Calculated properties

Calculations on HgZn4S4Se (space group Cm, No. 8) with OFR2 yield a calculated largest spacing between adjacent energy levels near the Fermi level of 0.916 eV and a calculated ε(lowest unoccupied) − ε(highest occupied) of 0.916 eV.
With SevenNet-l3i5 (machine-learned potential), we obtain for Mg3LuSc2N3O3 (space group C2/m, No. 12) a vt (polycrystal) of 4.629 km s⁻¹ and a Debye temperature derived from elastic moduli of 682.2 K.
With r²SCAN, we obtain for a neutral Sn-on-Si antisite (site 5 of 6) in SnSi3C2Ge2 (space group Pm) (32-atom cell) an avg. 1NN radial relaxation around the defect (+ outward, − inward) of 0.198 Å and a maximum host-atom displacement of 0.209 Å.
With r²SCAN, we obtain for a (101)-oriented film of Ti3TaMn2 (slab thickness of about 11 Å, indexed in the ordered cell, Mn atoms nearest the surface replaced with Cr) a vacuum work function of 3.7 eV.
Calculations on Pb2CdSeTe2 (010) (space group Imm2, No. 44) (9.3 Å slab) with r2SCAN+SOC yield an E_vac − E_CBM of 4.0 eV.
With r²SCAN, we obtain for hafnium on the tungsten site in VWGeSi3 (space group Amm2, No. 38) (on 1 of 6 sublattice sites) an average DOS within approximately ±0.4 eV of the Fermi level of 0.302 states/eV per atom.
Measurements on LaZn4 (Cmcm) find a formation enthalpy of -162 kJ/mol, or -0.3358 eV/atom (powder, 298 K, solution calorimetry in liquid tin). With r²SCAN, we obtain for LaZn4 (space group Cmcm, No. 63) an E_form of -0.4 eV/atom.
With GGA-PBEsol, we obtain for Ag2SiTe3 (space group Imm2, No. 44) an arithmetic mean of the Voigt and Reuss shear moduli of 15.26 GPa, a polycrystalline Young's modulus (Hill) of 41.57 GPa, a Poisson's ratio νH in the Hill approximation of 0.362, an aggregate compressional wave velocity VP of 3.462 km s⁻¹, a vt (polycrystal) of 1.610 km s⁻¹ and a Debye temperature derived from elastic moduli of 174.8 K.
With r²SCAN, we obtain for the (10-10) surface of MgRh2 (space group P63/mmc) (13.2 Å film) an average DOS within approximately ±0.2 eV of the Fermi level of 0.770 states/eV per atom.
Calculations on cadmium on the zinc site (site 1 of 4) in MgZnSe2 (space group Cm, No. 8) (on 1 of 8 sublattice sites) with HSEsol+SOC yield a calculated largest spacing between adjacent energy levels near the Fermi level of 2.571 eV and a calculated ε(lowest unoccupied) − ε(highest occupied) of 2.571 eV.
Calculations on Ba2PdCuAl6 (space group R-3m, No. 166) with r2SCAN+D3(BJ)-ATM yield an average DOS within approximately ±0.4 eV of the Fermi level of 0.271 states/eV per atom.
Calculations on MoNiSi (100) (space group Pnma, No. 62) (8.9 Å slab) with r²SCAN yield an average distance from each atom to its closest neighbor of 2.340 Å, a separation of the film's two opposite outermost atomic planes of 8.580 Å and a separation of the closest pair of atoms of 2.192 Å.
With r2SCAN+SOC, we obtain for Y3RuAl3Sn2 (10-10) (space group P-62m, No. 189) (12.4 Å slab) a vacuum work function of 3.3 eV.
With r²SCAN, we obtain for sulfur on the selenium site in MgCd3SeTe3 (space group Amm2, No. 38) (on 1 of 4 sublattice sites) an a-axis length of 4.541 Å, a cell parameter along the b axis of 9.069 Å, a lattice constant c of 12.79 Å, a mean dopant–neighbour distance over the 4 closest atoms of 2.606 Å and an atomic volume change ΔΩ/Ω0 of -0.757 %.
Calculations on CoCu7 (010) (space group P21/m, No. 11) (6.2 Å slab) with HSE yield a calculated electronic band gap of 0.0 eV.
Calculations on a neutral native carbon interstitial in CaCO3 (space group P-1, No. 2) (30-atom supercell, referenced to the pure elements) with GGA-PBEsol yield a formation energy of 4.1 eV.